compound	symmetry	measured	method	result
BiClSr2	#166	-	hybrid DFT (HSE06)	computed smallest valence-to-conduction band separation at the same k-point 1.15 eV
KNaO	#129	-	DFT (r2SCAN)	computed smallest valence-to-conduction band separation at the same k-point 3.13 eV
O6SbSr2Y	#225	-	hybrid DFT (HSE06)	computed smallest valence-to-conduction band separation at the same k-point 5.50 eV
KLuO2	#166	-	hybrid DFT (HSE06)	computed smallest valence-to-conduction band separation at the same k-point 5.38 eV; mass per unit volume 6.65 g/cm³
CoF6K3	#225	-	hybrid DFT (HSE06)	computed smallest valence-to-conduction band separation at the same k-point 5.53 eV
CdSe4SnTl2	#121	band gap 1.39 eV (optical)	hybrid DFT (HSE06)	computed smallest valence-to-conduction band separation at the same k-point 1.11 eV
KS2Sb	#15	band gap 1.67 eV (polycrystal, 300 K, database entry flagged as not calculated)	hybrid DFT (HSE06)	computed smallest valence-to-conduction band separation at the same k-point 2.25 eV